With PBEsol, we obtain for Na2CaNI (P4/mmm, no. 123) (+3% uniaxial strain along [100]) (remark: doubtful: it includes the strain energy of another functional's geometry) a strain-induced change in total energy of 6.060 meV per atom.

With LDA+U, we obtain for CuTlC2O6 (R-3) a DOS near E_F (about ±0.2 eV) of 0.390 states/eV per atom, a degree of spin polarisation around E_F of -60.73 % and a maximum site-projected spin moment of 0.353 μ_B.

Calculations on AlBP2 (P3m1, no. 156) with MACE-MPA-0 (machine-learned potential) yield an average volume per atom of 15.9 A^3/atom.

Calculations on NbAl (P4/mmm) with PBEsol yield a DOS near E_F (about ±0.2 eV) of 0.533 states/eV per atom, a Fermi-surface average of v_F of 5.561 10⁵ m/s, a C11 of 311.6 GPa, a C12 of 42.44 GPa, a C13 of 111.1 GPa and a C33 of 214.0 GPa.

Calculations on AlCl3 (C2/m, no. 12) with PBEsol+D3 yield an average volume per atom of 20.9 A^3/atom. Experiment gives it a volume of 22.09 Å³/atom (diffraction).

Calculations on Cs6Cr2O5 (Cm) with PBE yield an E_f of -1.26 eV per atom.

With PBEsol, we obtain for hexagonal YAlO3 (P63/mmc, no. 194) (-2.4% uniaxial strain along [1-100], other dimensions held) a directionally averaged hole effective mass (harmonic mean) of 1.158 mₑ, a strain-induced change in total energy of 6.058 meV per atom and a stress along the uniaxial loading direction (positive for tension) of -6.731 GPa.

With PBE, we obtain for LiAgGeS3 (P21, no. 4) (+1% biaxial strain in the (001) plane) a computed bandgap of 1.40 eV.

Calculations on CoO (R3m) with WC yield a maximum site-projected spin moment of 1.996 μ_B. Measurements on CoO (NaCl type, Fm-3m) find an ordered moment of 3.8 μB (for Co, extrapolated to 0 K).

Calculations on Zn2SnO4 (Pbam, no. 55) with PBE (remark: doubtful) yield an ε_∞ (isotropic average) of 5.082 and a polarization-averaged long-wavelength refractive index of 2.254. When Zn2SnO4 (Fd-3m) is measured, the electronic permittivity is 4.06 (film, optical reflectance) and the refractive index is 2.

Calculations on MgVHg6 (P-6m2, no. 187) with PET-OMat-S (machine-learned potential) (remark: doubtful: it relaxed to a cell whose proportions differ from the given one's by over 8%) yield a C44 of 11.43 GPa, a Poisson's ratio from the Hill-averaged bulk and shear moduli of 0.413, a longitudinal sound velocity v_l (polycrystalline) of 2.093 km/s, a transverse acoustic velocity v_T in polycrystalline form of 0.807 km/s and a θ_D from elastic constants of 97.08 K.

With PBE+D3(BJ), we obtain for ordered W0.5Mo0.5Se2 (P-6m2, no. 187) (+1.2% biaxial strain in the (0001) plane) a lattice parameter a of 3.319 angstrom, a c-axis lattice parameter of 12.70 angstrom, a crystallographic density D_x of 8.166 g/cc, a mean NN distance of 2.540 angstrom, a minimum first-shell coordination distance d_min of W of 2.543 angstrom and a distance from tungsten to the furthest atom in its first coordination sphere of 2.543 angstrom.

With PBEsol, we obtain for Ge3C (P3m1, no. 156) an average volume per atom of 17.2 A^3/atom.

With GW (G₀W₀@PBE), we obtain for GeSi5 (I-4m2, no. 119) (at 4 GPa) a computed smallest direct gap of 1.050 eV.

Calculations on YMn4Ni3O12 (Im-3, no. 204) with PBE+U yield a maximum site-projected spin moment of 3.350 μ_B.

With PBE, we obtain for ordered Na0.5Li0.5BiO3 (R3, no. 146) (remark: doubtful) a directionally averaged hole effective mass (harmonic mean) of 5.162 mₑ.

With LDA, we obtain for AgAu2 (Immm, no. 71) (-3% biaxial strain in the (001) plane) (remark: without LO-TO splitting) a maximum zone-center phonon frequency (no LO-TO splitting) of 170 1/cm.

With TPSS, we obtain for Cs2InCoF6 (Fm-3m, no. 225) a net spin moment of 0.21 μB/atom.

With SevenNet-0 (machine-learned potential), we obtain for Ca2H3AsO6 (P-62m, no. 189) a frequency of the lowest Γ-point optical mode (negative values denote imaginary frequencies) of 78.66 1/cm.

With PBE, we obtain for TiTaGeSi3 (C2, no. 5) (at 6 GPa) a DOS near E_F (about ±0.2 eV) of 0.257 states/eV per atom.

With PET-OMat-S+D3(BJ) (machine-learned potential), we obtain for NaNdS2 (R-3m, no. 166) a frequency of the lowest Γ-point optical mode (negative values denote imaginary frequencies) of 121.6 1/cm.

Calculations on SnGe2SeTe2 (P3m1, no. 156) with HSE06@PBE yield a computed smallest direct gap of 0.525 eV.

Calculations on SnO (Pmn21, no. 31) with PBE0@PBE yield a computed smallest direct gap of 3.212 eV. When SnO (P4/nmm) is measured, the smallest direct gap is 2.5 eV.

Calculations on Ti2VSnSe8 (P-3m1, no. 164) (-3.6% biaxial strain in the (0001) plane) with PBE+D3(BJ) yield a net spin moment of 0.07 μB/atom.

With LDA, we obtain for ordered Ge0.5Si0.5O2 (I41md, no. 109) (on the lattice of SnSiO4) a directionally averaged hole effective mass (harmonic mean) of 1.442 mₑ.

With PET-OMAD-S (machine-learned potential), we obtain for AuB3P3 (Pm, no. 6) an E_f of 0.19 eV per atom.

With revPBE, we obtain for W2CoPtP2 (Pmn21, no. 31) a DOS near E_F (about ±0.4 eV) of 0.606 states/eV per atom.

With PET-OMat-S (machine-learned potential), we obtain for magnesite (MgCO3) (R-3c) an average volume per atom of 9.6 A^3/atom. In the lab, it shows a volume of 9.31 Å³/atom (297 K, diffraction).

Calculations on IrCuAl2 (P4/mmm, no. 123) with SevenNet-0 (machine-learned potential) (remark: without LO-TO splitting) yield a maximum zone-center phonon frequency (no LO-TO splitting) of 255 1/cm.

Calculations on InSb (Pmmn) (-0.5% biaxial strain in the (100) plane) with PBE yield a distance from antimony to the furthest atom in its first coordination sphere of 3.112 angstrom and a (100) out-of-plane strain of 0.671 %.

With rev-vdW-DF2, we obtain for SbBN2 (Pmmn) (at 4.5 GPa) a distance from boron to the furthest atom in its first coordination sphere of 1.517 angstrom and a volume change of -5.008 %.

With PBE, we obtain for ordered Mg0.5Zn0.5O (Pmn21, no. 31) (+3% uniaxial strain along [001]) a computed bandgap of 1.71 eV. As measured, Mg0.5Zn0.5O (alloy) has a band gap of 4.5 eV (film, metastable solid solution).